Q: What does DFT-r2SCAN give for Nd₂Cu(SO₄)₂(TeO₃)₂ (P1̄, triclinic) (remark: without LO-TO splitting)?
A: The highest optical phonon frequency at Γ is 1190 cm^-1.

Q: What does r2SCAN+rVV10 give for CdC₁₀N₂H₈I₂ (Cmmm, orthorhombic) (remark: has imaginary modes; without LO-TO splitting)?
A: The highest optical phonon frequency at Γ is 3205 cm^-1.

Task: estimate the DFT-r2SCAN result for delta-Y₂Si₂O₇ (Pnma, orthorhombic) (remark: without LO-TO splitting).
Answer: highest optical phonon frequency at Γ 1052 cm^-1

Task: estimate the DFT-r2SCAN result for Gd(SO4)(OH) (P21/c) (remark: without LO-TO splitting).
Answer: highest optical phonon frequency at Γ 3679 cm^-1

Task: estimate the DFT-r2SCAN result for Sr2Ir(OH)8 (P21/c) (remark: without LO-TO splitting).
Answer: highest optical phonon frequency at Γ 3761 cm^-1

Task: estimate the DFT-r2SCAN result for PMCA Cu₂ZnSnS₄ (remark: without LO-TO splitting).
Answer: highest optical phonon frequency at Γ 328 cm^-1
As measured, Cu2ZnSnS4 (I-4) has a highest zone-centre phonon of 352 cm⁻¹ (single crystal, polarised Raman scattering).

Q: What does r2SCAN+U give for CaMn₂SnO₆ (R3, rhombohedral) (remark: without LO-TO splitting)?
A: The highest optical phonon frequency at Γ is 607 cm^-1.

Task: estimate the r2SCAN+rVV10 result for Ba₂MgSbAs (Cmc2₁, orthorhombic) (remark: without LO-TO splitting).
Answer: highest optical phonon frequency at Γ 254 cm^-1

Task: estimate the PBEsol+U result for ScTiIrO₆ (P3̄1c, trigonal) (remark: without LO-TO splitting).
Answer: highest optical phonon frequency at Γ 727 cm^-1

Task: estimate the r2SCAN+rVV10 result for Sb₂TeSe₂ (R3m, rhombohedral) (remark: without LO-TO splitting).
Answer: highest optical phonon frequency at Γ 195 cm^-1

Q: What does DFT-r2SCAN give for Rb2PtC2 (P-3m1) (remark: without LO-TO splitting)?
A: The highest optical phonon frequency at Γ is 1840 cm^-1.
When Rb2PtC2 (P-3m1) is measured, the highest zone-centre phonon is 1833 cm⁻¹ (powder, Raman).

Q: What does DFT-r2SCAN give for Na₂RuO₃ (C2/c, monoclinic) (remark: without LO-TO splitting)?
A: The highest optical phonon frequency at Γ is 593 cm^-1.

Q: What does r2SCAN+U give for NiRuF₅ (C2/c, monoclinic) (remark: has imaginary modes; without LO-TO splitting)?
A: The highest optical phonon frequency at Γ is 590 cm^-1.

Q: What does r2SCAN+U give for Sr₂CoWO₆ (P1̄, triclinic) (remark: without LO-TO splitting)?
A: The highest optical phonon frequency at Γ is 842 cm^-1.
Experimentally, Sr2CoWO6 (I4/m) has a highest zone-centre phonon of 850 cm⁻¹ (powder, 295 K, unpolarised Raman scattering).

Task: estimate the r2SCAN+U+rVV10 result for CoMn₂O₆ (C2/m, monoclinic) (remark: without LO-TO splitting).
Answer: highest optical phonon frequency at Γ 659 cm^-1

Task: estimate the DFT-r2SCAN result for ZnWO4 (P21/c) (remark: has imaginary modes; without LO-TO splitting).
Answer: highest optical phonon frequency at Γ 922 cm^-1
Measurements on ZnWO4 (wolframite, P2/c) find a highest zone-centre phonon of 906.9 cm⁻¹ (highest Raman-active mode (Ag); infrared modes not listed, Raman spectroscopy).

Q: What does DFT-r2SCAN give for Ta4CoP (P4/mcc) (remark: without LO-TO splitting)?
A: The highest optical phonon frequency at Γ is 367 cm^-1.

Q: What does r2SCAN+rVV10 give for InGeTe₃ (P3̄1m, trigonal) (remark: without LO-TO splitting)?
A: The highest optical phonon frequency at Γ is 286 cm^-1.

Task: estimate the DFT-r2SCAN result for Zn2Ta2O7 (C2/c) (remark: has imaginary modes; without LO-TO splitting).
Answer: highest optical phonon frequency at Γ 926 cm^-1

Task: estimate the r2SCAN+rVV10 result for SrBi₃ (Pm3̄m, cubic) (remark: without LO-TO splitting).
Answer: highest optical phonon frequency at Γ 120 cm^-1

Task: estimate the DFT-r2SCAN result for Zn2TeO5 (C2/c) (remark: without LO-TO splitting).
Answer: highest optical phonon frequency at Γ 743 cm^-1

Q: What does DFT-r2SCAN give for Cu3MnSe2S2 (Cmm2) (remark: without LO-TO splitting)?
A: The highest optical phonon frequency at Γ is 385 cm^-1.

Q: What does r2SCAN+U give for Ca₂ScWO₆ (C2/m, monoclinic) (remark: has imaginary modes; without LO-TO splitting)?
A: The highest optical phonon frequency at Γ is 821 cm^-1.

Task: estimate the DFT-r2SCAN result for CuAl₂Cr₃S₈ (R3m, rhombohedral) (remark: without LO-TO splitting).
Answer: highest optical phonon frequency at Γ 427 cm^-1

Q: What does r2SCAN+U give for double perovskite CaMnTi₂O₆ (P4₂mc, tetragonal) (remark: without LO-TO splitting)?
A: The highest optical phonon frequency at Γ is 791 cm^-1.

Task: estimate the r2SCAN+U result for Ca2Co3O8 (P-1) (remark: without LO-TO splitting).
Answer: highest optical phonon frequency at Γ 688 cm^-1

Q: What does DFT-r2SCAN give for SrZnOSe (Cmc2₁, orthorhombic) (remark: without LO-TO splitting)?
A: The highest optical phonon frequency at Γ is 540 cm^-1.

Task: estimate the DFT-r2SCAN result for La₂Al₂GeS₈ (Cmc2₁, orthorhombic) (remark: without LO-TO splitting).
Answer: highest optical phonon frequency at Γ 501 cm^-1

Task: estimate the r2SCAN+rVV10 result for Ba₃VS₅ (Pnma, orthorhombic) (remark: without LO-TO splitting).
Answer: highest optical phonon frequency at Γ 493 cm^-1

Task: estimate the DFT-r2SCAN result for BiCu2F8 (I422) (remark: has imaginary modes; without LO-TO splitting).
Answer: highest optical phonon frequency at Γ 549 cm^-1

Q: What does DFT-r2SCAN give for MgMnGe (P4/nmm, tetragonal) (remark: without LO-TO splitting)?
A: The highest optical phonon frequency at Γ is 258 cm^-1.

Q: What does DFT-r2SCAN give for marcasite NaO₂ (remark: without LO-TO splitting)?
A: The highest optical phonon frequency at Γ is 1233 cm^-1.
Experiment gives NaO2 (Pnnm) a highest zone-centre phonon of 1161 cm⁻¹ (Raman).